Simulation summary

formula  symmetry  case  functional  calculated E_gap [eV]  expt.
CsCuS2  Cmcm  -  HSE03  1.55  -
Al3GaZn6O12  Cm  ε_biax = +2% in the (001) plane  HSE06@PBE  3.27  -
wurtzite AlN  P63mc  uniaxial [0001] strain of +1%, laterally clamped  GW (G0W0@LDA)  5.80  unstrained AlN (wurtzite, P63mc): band gap = 6.23 eV
WCa3O6  R-3  -  HSE06@PBE  5.22  WCa3O6 (P21/c): band gap = 3.6 eV (powder, diffuse reflectance)
NaCuH2S2  Pccm  +1% biaxial strain in the (010) plane  mBJ  2.69  -
spinel Sc2MgSe4  -  -  HSE06  2.03  optical gap = 2.3 eV (a weak edge, below a stronger one near 2.8 eV, at 295 K, from a Tauc plot of absorption, on a powder)
Sn2Ge2SeTe3  Pm  -1.5% axial strain in the [100] direction  HSE06@PBE  0.41  -
W4S5Se3  Pm  +3% biaxial (001) strain at constant perpendicular cell length  SCAN  0.58  -
SnPbCs2Br6  P4/mmm  -  HSE06@PBE  1.67  -
Co3Te4  Fd-3m  -  PBE  0.00  -
wurtzite GaAs  P63mc  +1.5% uniaxial strain along [0001], other dimensions held  HSE06@PBE  0.92  unstrained GaAs (phase not stated): band gap = 1.42 eV (298 K, direct, intrinsic)
SnSSe  -  sheet  HSE06@PBE  1.66  -
Sn2PbO3  P4/nmm  -  HSE06  0.83  -
In6P5As  C222  ε_biax = -2.4% in the (001) plane  HSE06@PBE  0.91  -
PbSnSi6  R3m  ε_biax = -1.5% in the (0001) plane  r2SCAN  0.00  -
In2Sc2YN5  Imm2  uniaxial [100] strain of +1%, laterally clamped  PBE  1.00  -
GaIn3N4  Pm  -  mBJ  1.00  -
W2SSe3  P-3m1  ordered, space group P-3m1, 20% unlike pairs  PBE0  1.80  -
AlInO3  R3c  -  r2SCAN  3.14  -
Au5Sb  R32  ε_biax = +0.8% in the (0001) plane  WC  0.00  -
KLaSn2O6  Amm2  on the lattice of KLaTi2O6  HSEsol  4.92  -
KLaF4  P-6m2  -  PBE+D3(BJ)  4.42  -
WS3  P4/ncc  at 1.5 GPa  HSE06  1.23  -
InAlPAs  Pmm2  -0.5% uniaxial strain along [001]  HSE06@PBE  1.81  -